Simulation summary

Within HSE06+D3, LiI (P-3m1) (remark: without LO-TO splitting) is found to have a highest optical phonon frequency at Γ of 289 1/cm. Experimentally, LiI (Fm-3m) has a highest zone-centre phonon of 144 cm⁻¹ (film, far-infrared transmission).
Within MACE-MPA-0 (machine-learned potential), NaLaS2 (R-3m) (remark: without LO-TO splitting) is found to have a highest optical phonon frequency at Γ of 233 1/cm.